{"formula": "orthorhombic Co1 H3 Sn1", "sg": "Cmcm, No. 63", "case": "-1.5% uniaxial strain along [001]", "xc": "DFT-PBE", "DOS within ~0.2 eV of EF [states/eV per atom]": 0.396}
{"formula": "trigonal Pt1 Rh1 Ru2", "sg": "P3m1, No. 156", "case": "-3.6% uniaxial strain along [1-100], other dimensions held", "xc": "DFT-PBEsol", "remark": "doubtful: the k-mesh, or the interpolation on it, may be too coarse", "DOS within ~0.2 eV of EF [states/eV per atom]": 1.136}
{"formula": "rhombohedral Re1 S1 Te1", "sg": "R3m, No. 160", "xc": "rVV10", "DOS within ~0.2 eV of EF [states/eV per atom]": 0.599, "average band velocity magnitude at EF [10⁵ m/s]": 4.202}
{"formula": "Sr3Fe2O5", "sg": "Immm", "case": "-1% biaxial strain in the (001) plane", "measured": "unstrained Sr3Fe2O5 (Immm): ordered moment 2.76 μB (for Fe, 1.4 K, neutron powder diffraction)", "xc": "DFT (LDA)", "DOS within ~0.2 eV of EF [states/eV per atom]": 0.470, "spin polarization ratio near the Fermi energy [%]": -67.44, "largest local spin magnetic moment μ_spin [μ_B]": 2.276}
{"formula": "CsCl-type LiPd", "sg": "Pm-3m", "xc": "RPBE", "DOS within ~0.2 eV of EF [states/eV per atom]": 0.325, "average band velocity magnitude at EF [10⁵ m/s]": 7.654}
{"formula": "trigonal C1 Ge1 Pb1 Se1", "sg": "P3m1, No. 156", "xc": "DFT-PBE", "DOS within ~0.2 eV of EF [states/eV per atom]": 0.345, "average band velocity magnitude at EF [10⁵ m/s]": 8.002}
{"formula": "monoclinic S1 Se3 Sn1 Zr1", "sg": "Pm, No. 6", "xc": "r²SCAN+D3(BJ)", "remark": "doubtful", "DOS within ~0.2 eV of EF [states/eV per atom]": 0.073}
{"formula": "orthorhombic Sn", "sg": "Cmmm, No. 65", "xc": "WC", "DOS within ~0.2 eV of EF [states/eV per atom]": 0.547, "average band velocity magnitude at EF [10⁵ m/s]": 13.59}